Benchmark for C2H6Br2SSe (P21/c)

Volume: calculated: HSE06+D3(BJ) 14.71 Å³/atom; r2SCAN+D3(BJ)-ATM 15.15 Å³/atom; r2SCAN+rVV10 14.81 Å³/atom; rVV10 15.02 Å³/atom; r2SCAN+D3(BJ) 14.98 Å³/atom | expt.: 14.88 Å³/atom (100 K, diffraction)